First-principles data

Within HSE06@PBE, SnGeO<sub>4</sub> (No. 109) is found to have a theoretical smallest direct gap of 2.453 eV.

The (10-10) surface of ZrOs2 (P63/mmc) (13.4 Å film) was studied in DFT (r2SCAN), where its surface formation energy equals 2.92 J m⁻².

Within DFT (PBE), Bi substituting for Te in a sheet of HfSTe (14.3% Bi) is found to have a density of electronic states g(E) within roughly 0.4 eV on either side of the Fermi level of 0.307 states/eV per atom.

CaMgC2N4 (C2/m) was studied in HSE06@PBE, where its theoretical band-gap energy equals 4.89 eV.

Within MACE-MPA-0 (machine-learned potential), B<sub>2</sub>TaNbO<sub>8</sub> (No. 119) is found to have a cell volume per atom of 9.1 Å^3/atom.

Within DFT (PBEsol), neutral V<sub>Mo</sub> (site 2 of 2) in molybdenum mononitride (No. 194) (32-atom cell) is found to have an avg. 1NN radial relaxation around the defect (+ outward, − inward) of 0.004 Å and a largest displacement magnitude among host-lattice atoms of 0.090 Å.

Within revPBE+D3(BJ), a two-dimensional crystal of 2H-tin disulfide (No. 164) (1 layer) is found to have a theoretical band-gap energy of 1.56 eV. When SnS2 (P-3m1) is measured, the band gap is 2.27 eV (monolayer).

Sc2TaNbO8 (P2) was studied in MACE-MPA-0 (machine-learned potential), where its formation energy per atom equals -3.28 eV per atom.

bismuth antimonide (No. 11) was studied in rVV10, where its theoretical band-gap energy equals 0.00 eV.

Within rev-vdW-DF2, P substituting for Se (site 2 of 2) in AlSe (P-6m2) (1 in 16) (remark: doubtful: the moment doesn't fit the electron count, so bands are partly filled on this k-mesh) is found to have a theoretical widest band gap in the vicinity of the Fermi level of 0.739 eV and a theoretical energy gap between occupied and unoccupied states of 0.000 eV.

GaAgSeTe(010) surface (No. 8) (4.0 Å film) was studied in DFT (PBEsol) (remark: doubtful: the cells may differ in a second way, such as a distortion that only some of them made, so their differences needn't come from the stated change), where its work function Φ equals 4.38 eV.

rocksalt indium phosphide(110) surface (No. 225) (3.9 Å film) was studied in rev-vdW-DF2, where its density of electronic states g(E) within roughly 0.2 eV on either side of the Fermi level equals 0.312 states/eV per atom.

Within DFT (PBE), a vanadium atom occupying a Hf lattice site (site 2 of 2) in ZrHf<sub>3</sub>O<sub>8</sub> (No. 25) (1 in 6) is found to have a cell spin magnetic moment of 1 Bohr magnetons and a highest spin moment of any atom of 0.928 Bohr magnetons.

Within DFT (LDA), Pd<sub>2</sub>ThSi<sub>2</sub>(100) surface (No. 139) (4.2 Å film) is found to have a surface formation energy of 1.86 J m⁻².

Within DFT (LDA), Al substituting for Ir (site 1 of 2) in WIr3O8 (Immm) (1 in 6) is found to have a density of electronic states g(E) within roughly 0.4 eV on either side of the Fermi level of 0.443 states/eV per atom.

Within DFT (LDA), VZr<sub>2</sub>N<sub>3</sub>(10-10) surface (No. 164) (5.4 Å film) (remark: doubtful: it includes the strain energy of another functional's geometry) is found to have a surface formation energy of 2.65 J m⁻².

A-gadolinia was studied in DFT (PBE), where its magnetic moment equals 2.80 μ_B/atom.

orthorhombic zinc silicon nitride was studied in DFT (PBE) (remark: doubtful: it includes the strain energy of another functional's geometry), where its formation energy per atom equals -0.77 eV per atom.

Sb<sub>Pb</sub> in rocksalt lead telluride (12.5% Sb) was studied in hybrid DFT (HSE06), where its theoretical widest band gap in the vicinity of the Fermi level equals 0.492 eV and its theoretical energy gap between occupied and unoccupied states equals 0.000 eV. In experiments on undoped PbTe (Fm-3m), the band gap is 0.3 eV (298 K).

TiNbO4 (Cmmm) was studied in optB88-vdW, where its theoretical band-gap energy equals 0.00 eV.

A two-dimensional crystal of WNbS<sub>2</sub>Se<sub>2</sub> (No. 8) (1 layer) was studied in DFT (LDA), where its work function Φ equals 5.88 eV.

gold(I) bromide (No. 138) was studied in rSCAN (remark: doubtful: it includes the strain energy of another functional's geometry), where its formation energy per atom equals -0.24 eV per atom. In experiments on AuBr (P42/ncm), the formation enthalpy is -14 kJ/mol, or -0.07255 eV/atom (powder, 298.15 K, evaluated thermochemical table).

Within SCAN, CoPtRhCuAl8 (Cmmm) (remark: doubtful: it includes the strain energy of another functional's geometry) is found to have an alloy formation enthalpy from the Cmmm parent compounds CoRh<sub>2</sub>CuAl<sub>8</sub> and CoPt<sub>2</sub>CuAl<sub>8</sub> of 3.983 meV/atom.

Si substituting for Ga (site 2 of 2) in In3Ga2Al3N8 (P3m1) (1 in 6) was studied in PET-OMat-S (machine-learned potential), where its ΔE<sub>sub</sub> equals -0.82 eV.

AlInO<sub>3</sub> (No. 161) was studied in DFT (LDA), where its hole effective mass (harmonic mean over directions) equals 2.707 m0.

Al<sub>3</sub>InAs<sub>4</sub>(010) surface (No. 8) (4.1 Å film) was studied in MACE-MPA-0 (machine-learned potential), where its surface formation energy equals 0.53 J m⁻².

A two-dimensional crystal of MoPBr (No. 160) (1 layer) was studied in PBE+D3(BJ), where its theoretical band-gap energy equals 0.28 eV.

Within HSE06@PBE, HZO(100) surface (No. 59) (7.1 Å film) is found to have a theoretical band-gap energy of 5.41 eV.

Al<sub>Si</sub> (site 3 of 4) in NiPt<sub>2</sub>TiSi<sub>4</sub> (No. 6) (6.25% Al) was studied in DFT (PBE), where its cell length a equals 5.487 Å, its cell length b equals 3.538 Å, its unit cell dimension c equals 6.122 Å, its average distance from the dopant site to its 8 nearest neighbors equals 2.593 Å and its relative change in volume per atom equals 0.424 %.

The (110) surface of CoFe (Pm-3m) (5.9 Å film) was studied in DFT (PBEsol), where its surface formation energy equals 2.64 J m⁻².

Within DFT (PBEsol), fcc lanthanum trihydride(110) surface (7.8 Å film) is found to have a surface formation energy of 0.84 J m⁻².

Within DFT (PBE), Ga<sub>3</sub>PtY(100) surface (No. 119) (6.1 Å film) is found to have a density of electronic states g(E) within roughly 0.2 eV on either side of the Fermi level of 0.502 states/eV per atom.